Computed values

formula & space group & system & theory & result & observed \\
\hline
tetragonal GdC$_2$ & - & - & PBE0 & volume per atom 14.5 Å³ per atom & - \\
wurtz-stannite AgCd$_2$GaS$_4$ & - & - & SCAN & ΔH$_f$ -0.69 eV per atom & - \\
β-PbF$_2$ & - & - & revTPSS & C33 108 GPa; C44 22.4 GPa; C66 22.4 GPa & C44 = 24.54 GPa (fluorite, single crystal) \\
KV$_2$O$_4$(IO$_3$)$_3$ & Ima2 & - & revTPSS & length of lattice vector a 13.863 Å; lattice parameter b 10.276 Å; lattice constant c 8.056 Å & a = 14.136, b = 10.201, c = 8.064 Å (293 K, diffraction, on the paper's own axes) \\
orthorhombic SnSe & Pnma & - & SCAN, Reuss's bound, as under hydrostatic pressure & compression modulus 26 GPa & bulk modulus = 31 GPa (isothermal) \\
SrMn$_2$As$_2$ & P$\bar{3}$m1 & - & LDA & spin magnetic moment of Mn 2.74 Bohr magnetons & ordered moment = 3.6 μB (trigonal CaAl2Si2-type, for Mn, neutron diffraction) \\
Tl2Cd2(SO4)3 & P213 & - & r²SCAN & cohesive energy (E$_c$) 4.05 eV per atom & - \\
C15 ScIr$_2$ & - & - & HSE06 & length of lattice vector a 7.339 Å & a = 7.346 Å (C15 Cu2Mg type) \\
rutile ZnF$_2$ & - & - & GGA-PBE & C33 180 GPa; C44 31.7 GPa; C66 72.3 GPa & C33 = 192.2 GPa, C44 = 39.5 GPa, C66 = 80.7 GPa \\
CsCl-type HfRh & - & - & vdW-DF-cx & total magnetic moment per atom 0.00 μB per atom & - \\
Ba$_2$YTaO$_6$ & Fm$\bar{3}$m & - & r2SCANh & volume per atom 15.0 Å³ per atom & - \\
GdPdBi & F$\bar{4}$3m & - & GGA-PBEsol & spin magnetic moment of Gd 6.95 Bohr magnetons & - \\
rhombohedral TiF3 & R-3c & - & r2SCANh & spin magnetic moment of Ti 0.72 Bohr magnetons & - \\
Re$_2$C & P6$_3$/mmc & - & r2SCAN+rVV10 & C33 1012 GPa; C44 272 GPa; C66 271 GPa & - \\
pyrite-type NiS2 & Pa-3 & on the r2SCAN structure & G0W0 from r2SCAN+U with spin-orbit coupling & calculated energy band gap 2.40 eV & band gap = 0.3 eV (vaesite, 300 K, approximate value) \\
Cs2TeI6 & Fm-3m & - & rev-vdW-DF2 & length of lattice vector a 11.683 Å & a = 11.691 Å (single crystal, 293 K, single-crystal X-ray diffraction) \\
Ag$_8$GeS$_6$ & Pna2$_1$ & - & PBE+D3 & volume per atom 19.4 Å³ per atom & volume = 19.99 Å³/atom (diffraction) \\
rutile-type MnF$_2$ & - & - & optB88-vdW & longitudinal sound velocity 5.70 km/s; shear-wave speed 2.62 km/s; Debye temperature θ$_D$ 360 K & longitudinal speed of sound = 5.779 km/s (rutile, 300 K, Hill average of single-crystal constants, pulse ultrasonic), transverse speed of sound = 2.804 km/s (rutile, 298 K, isotropic Hill average from single-crystal elastic constants, resonance), Debye temperature = 392.4 K (rutile, 293 K, from elastic constants, Hill average of single-crystal constants, pulse ultrasonic) \\
CoP$_2$ & P2$_1$/c & - & RPBE & volume per atom 13.3 Å³ per atom & - \\
rock-salt MgS & - & - & optB88-vdW & aggregate shear modulus 54.6 GPa; Young's modulus (isotropic average) 132 GPa; polycrystalline Poisson's ratio ν 0.211; C11 146 GPa; C12 41.8 GPa; C13 41.8 GPa & - \\
FeSi-type OsSi & P2$_1$3 & - & AM05 & volume per atom 13.2 Å³ per atom & volume = 13.22 Å³/atom (diffraction) \\
alpha-WB & - & - & BLYP & compression modulus 312 GPa & bulk modulus = 381 GPa (powder, radial X-ray diffraction in a diamond anvil cell to 36 GPa) \\
β-NaFeO$_2$ & - & - & r²SCAN & spin magnetic moment of Fe 3.49 Bohr magnetons & ordered moment = 4.2 μB (β, for Fe, 290 K) \\
CoS$_2$ & Pa$\bar{3}$ & - & B3LYP & volume per atom 16.1 Å³ per atom & volume = 14.16 Å³/atom (295 K, diffraction) \\
Na$_2$Ti$_3$O$_7$ & P2$_1$/m & - & r2SCAN+D4 & length of lattice vector a 8.529 Å; lattice parameter b 3.777 Å; lattice constant c 9.115 Å; angle β between lattice vectors a and c 101.78 ° & - \\
LiCu$_3$TiS$_4$ & P$\bar{4}$3m & - & optB86b-vdW & volume per atom 18.1 Å³ per atom & - \\
CdI2-type GeI$_2$ & - & - & GGA-PBEsol & volume per atom 35.1 Å³ per atom & GeI2 (P-6m2): volume = 32.94 Å³/atom (diffraction) \\
LuAg$_2$ & I4/mmm & - & PBE+D3 & volume per atom 19.7 Å³ per atom & - \\
cubic Laves phase LaAl2 & Fd-3m & - & rVV10 & ΔH$_f$ -0.48 eV per atom & formation enthalpy = -36.1 kcal/mol, or -0.522 eV/atom (298 K) \\
A15 V$_3$Si & - & - & HSE06+D3 & length of lattice vector a 4.575 Å & a = 4.712 Å \\
Ba$_2$V$_2$Te$_2$O$_{11}$ & P2$_1$/m & - & LDA & length of lattice vector a 7.309 Å; lattice parameter b 7.538 Å; lattice constant c 9.371 Å; angle β between lattice vectors a and c 93.43 ° & - \\
orthorhombic Ag$_2$SO$_4$ & - & with r2SCAN cell and atomic positions & RPA & ΔH$_f$ -0.96 eV per atom & formation enthalpy = -715 kJ/mol, or -1.06 eV/atom (orthorhombic, 298 K) \\